Within GGA-PBEsol, a sheet of ScSbSeTe2 (remark: doubtful) is found to have an ionization energy of 4.31 eV.
a theta-aluminum(III) oxide(0 0 1) slab (film thickness 11.0 Å) was studied in GGA-PBEsol, where its ionization energy equals 6.70 eV.
A sheet of GST-124 was studied in rSCAN (remark: doubtful), where its ionization energy equals 4.72 eV.
Within revTPSS, a monoclinic GeSi2N4(0 1 0) slab (P21/m) (film thickness 4.5 Å) is found to have an ionization energy of 5.93 eV.
A sheet of In2GaSe3 was studied in GGA-PBEsol, where its ionization energy equals 5.70 eV.
Within HSE, a sheet of 6R-plumbous iodide (R-3m) (number of layers: 2) is found to have an ionization energy of 6.79 eV.
a gallium(III) antimonide(1 1 0) slab (film thickness 13.2 Å) was studied in HSE03, where its ionization energy equals 4.76 eV. Experiment gives the (110) surface of GaSb (F-43m) an ionisation energy of 4.91 eV ((110) face).
A neutral W antisite on the Mo site (WMo) in a sheet of WMoS4 (36 atoms per supercell) was studied in GGA-PBE, where its ionization energy equals 5.82 eV.